DFT results

Task: estimate the PET-OMat-S (machine-learned potential) result for ZrO2 (space group Pbcn).
Answer: volume per atom 12.7 Å³/atom
Experiment gives ZrO2 (P21/c) a volume of 11.73 Å³/atom (298 K, diffraction).

Q: What does AM05 give for GaNaSeTe (space group P4mm, tetragonal)?
A: The calculated band gap is 0.00 eV.

Q: What does r²SCAN give for face-centered cubic ruthenium?
A: The electronic density of states near the Fermi level (within about 0.2 eV) is 1.044 states/eV per atom, the mean Fermi speed is 7.057 10⁵ m/s, the VRH shear modulus G is 191.8 GPa, the Hill-averaged Young's modulus is 482.8 GPa, the ν$_{VRH}$ is 0.259 and the polycrystalline longitudinal sound velocity is 6.912 km s⁻¹.
As measured, Ru (P63/mmc) has a shear modulus of 170 GPa (296 K) and a Young's modulus of 412 GPa (approximate). As measured, Ru (hcp, P63/mmc) has a Poisson's ratio of 0.25 and a longitudinal speed of sound of 6530 m/s (293 K).

Q: What does GGA-PBE give for AlGa$_{5}$PAs$_{5}$ (space group P3m1, trigonal) (uniaxial strain ∥ [1$\bar{1}$00]: +1.5%, transverse dimensions constant)?
A: The mean nearest-neighbour distance is 2.468 Å, the smallest first-neighbour distance of arsenic is 2.478 Å and the d$_{max}$ from As to its first coordination shell is 2.506 Å.

Task: estimate the GGA-PBEsol result for TiO2(B) (space group C2/m) (+1.5% biaxial strain in the (100) plane).
Answer: d$_{max}$ from Ti to its first coordination shell 2.142 Å and perpendicular strain ε$_{⊥}$ along the (100) normal -1.504 %

Task: estimate the LDA result for lanthanum scandate (space group R$\bar{3}$c, rhombohedral) (under 2 GPa).
Answer: electron effective mass 1.04 m_0

Task: estimate the rev-vdW-DF2 result for h-boron nitride (space group P6$_{3}$/mmc, hexagonal) (+2% equibiaxial strain in (0001)) (remark: doubtful).
Answer: hole eff. mass (directional harmonic avg.) 1.188 m_0 and ΔE vs. the undeformed cell 22.55 meV/atom

Task: estimate the GGA-PBEsol result for Sn$_{2}$YKO$_{6}$ (space group Amm2, orthorhombic) (under 7.5 GPa).
Answer: volume per atom 12.5 Å³/atom